Calculated properties

- NbAg$_2$LiSe$_2$S$_2$ (P2, monoclinic): PBE0 V/N 29.3 A^3/atom
- ZrCo2P2 (I4/mmm): hybrid DFT (HSE06) V/N 12.5 A^3/atom
- Al$_4$CdSb$_4$Te (R3m, rhombohedral): DFT (r2SCAN) V/N 30.5 A^3/atom
- calcium copper carbide CaCuC$_2$ (Amm2, orthorhombic): MACE-MPA-0 (machine-learned potential) V/N 13.4 A^3/atom
- ordered Ge$_{0.375}$Si$_{0.625}$ (R3m, rhombohedral), under uniaxial strain of +1.6% in the [0001] direction: GFN1-xTB (tight binding) V/N 23.0 A^3/atom
- CrMo3Ru2 (R-3m), +1.2% biaxial strain in the (11-20) plane: vdW-DF2 V/N 16.2 A^3/atom
- In3Al2GaSb6 (P31m), +1.5% biaxial strain in the (0001) plane: hybrid DFT (HSE06) V/N 32.8 A^3/atom
- niobium carbide NbC (P$\bar{6}$m2, hexagonal): DFT (r2SCAN) V/N 11.6 A^3/atom; vs lab value: NbC (Fm-3m): volume = 11.16 Å³/atom (diffraction)
- WC-type ZrS, ε$_{biax}$ = -1% in the (10$\bar{1}$0) plane: rMS-RPBEl V/N 17.7 A^3/atom; vs lab value: unstrained ZrS (P4/nmm): volume = 19.88 Å³/atom (diffraction)
- ordered HfSe$_{0.75}$S$_{1.25}$ (P3m1, trigonal): rVV10 V/N 23.9 A^3/atom
- CaBa$_2$SbBr$_2$Cl (P4/mmm, tetragonal): rev-vdW-DF2 V/N 40.6 A^3/atom
- RhCu2In (Cmmm): DFT (r2SCAN) V/N 14.2 A^3/atom
- zirconium platinum selenide Zr$_3$PtSe$_8$ (P$\bar{3}$m1, trigonal), at 1.5 GPa: rVV10 V/N 24.1 A^3/atom
- calcium lead tin telluride CaPb$_2$SnTe$_4$ (P2/m, monoclinic), under uniaxial strain of +1.2% in the [001] direction: optPBE-vdW V/N 34.9 A^3/atom
- cadmium mercury zinc telluride Cd$_2$Hg$_2$Zn$_3$Te$_7$ (R3m, rhombohedral): DFT (PBEsol) V/N 31.5 A^3/atom
- Ga3AlP2As2 (R3m): SG4 V/N 21.3 A^3/atom
- Cu2InBS4 (I-4): r2SCAN-L V/N 17.6 A^3/atom
- GaAlS$_2$Se (Cm, monoclinic): DFT (PBEsol) (remark: doubtful: it relaxed to a cell whose proportions differ from the given one's by over 8%) V/N 22.2 A^3/atom
- PdAg intermetallic (Pmma, orthorhombic): DFT (PBEsol) V/N 15.6 A^3/atom
- Ga$_3$InN$_3$As (P3m1, trigonal): BEEF-vdW V/N 15.7 A^3/atom
- ordered CaS$_{0.75}$Se$_{0.25}$ (P4/mmm, tetragonal): DFT (r2SCAN) V/N 24.0 A^3/atom
- Ag3Ga2 (P-3m1): AM05 V/N 17.6 A^3/atom
- MgHg2Te3 (Cmc21): WC V/N 34.6 A^3/atom
- CuGeP2 (I-42d), +1% biaxial strain in the (001) plane: PET-OMat-S (machine-learned potential) V/N 19.2 A^3/atom
- zinc molybdenum nitride ZnMoN$_2$ (P6$_3$mc, hexagonal), ε$_{biax}$ = +1% in the (10$\bar{1}$0) plane: DFT (r2SCAN) V/N 10.6 A^3/atom
- scheelite WCaO$_4$: DFT (r2SCAN) V/N 13.0 A^3/atom; vs lab value: volume = 13.04 Å³/atom (298 K, diffraction)
- cubic BAs (F$\bar{4}$3m, cubic), under uniaxial strain of +1.6% in the [110] direction: DFT (r2SCAN) V/N 13.9 A^3/atom; vs lab value: unstrained BAs (F-43m): volume = 13.63 Å³/atom (diffraction)
- wurtzite GaN, ε$_{biax}$ = +2% in the (11$\bar{2}$0) plane: DFT (PBEsol) V/N 11.7 A^3/atom; vs lab value: unstrained GaN (P63mc): volume = 11.52 Å³/atom (diffraction)
- rubidium sodium zinc fluoride RbNaZnF$_6$ (P312, trigonal): WC V/N 17.8 A^3/atom
- magnesium lanthanum cobalt phosphide MgLaCo$_2$P$_2$ (P$\bar{3}$m1, trigonal): vdW-DF-C09 V/N 15.4 A^3/atom
- GeS2 (I4/mcm): hybrid DFT (HSE06) V/N 19.2 A^3/atom; vs lab value: GeS2 (I-42d): volume = 22.88 Å³/atom (diffraction)
- Mg$_2$NiAg intermetallic (P4/mmm, tetragonal): DFT (PBEsol) V/N 15.7 A^3/atom